Calculations on orthorhombic ordered Sc₀.₇₅Ga₀.₂₅N (space group Pmmm) (with the lattice vectors of Sc₃InN₄) with DFT (LDA) yield a theoretical band gap of 0.49 eV. With revTPSS, we obtain for ScAlN2 (space group P-3m1) (+1.8% shear strain between [1-100] and [0001]) a theoretical band gap of 0.26 eV. With HSE06@PBE, we obtain for monoclinic SnCdO₂ (space group P2₁/m) a theoretical band gap of 1.11 eV. With WC, we obtain for Pb2SeTe (space group P4/mmm) (at 1.5 GPa) a theoretical band gap of 0.00 eV. Measurements on PbSe0.5Te0.5 (alloy, Fm-3m) at ambient pressure find a band gap of 0.3 eV (300 K, optical gap). With HSE06@PBE, we obtain for wurtzite cadmium selenide (space group P6₃mc) (-1.6% equibiaxial strain in (112̄0)) a theoretical band gap of 1.44 eV. Experimentally, unstrained CdSe (P63mc) has a band gap of 1.7 eV (bulk). Calculations on orthorhombic NiHfSi₂ (space group Pmn2₁) (+1.5% equibiaxial strain in (001)) with DFT-PBE yield a theoretical band gap of 0.00 eV. Calculations on HgIn2As2Br2 (space group C2) (+3.38% shear strain between [001] and [010]) with HSE06@PBE yield a theoretical band gap of 1.79 eV. Calculations on orthorhombic InSbSe₃ (space group Immm) with DFT-PBE yield a theoretical band gap of 0.00 eV. As measured, InSbSe3 (α, orthorhombic) has a band gap of 1.1 eV. With DFT-PBEsol, we obtain for monoclinic NiPtSi₂ (space group P2₁) (+1% equibiaxial strain in (001)) a theoretical band gap of 0.00 eV. With PW91, we obtain for cubic W₃Cu (space group Fm3̄m) a theoretical band gap of 0.00 eV. With HSE06@PBE, we obtain for trigonal AlBN₂ (space group P3m1) (-3.6% biaxial (0001) strain at constant perpendicular cell length) a theoretical band gap of 5.09 eV. Calculations on BaMn2As2 (space group I4/mmm) (at 20 GPa) with DFT-r2SCAN yield a theoretical band gap of 0.00 eV.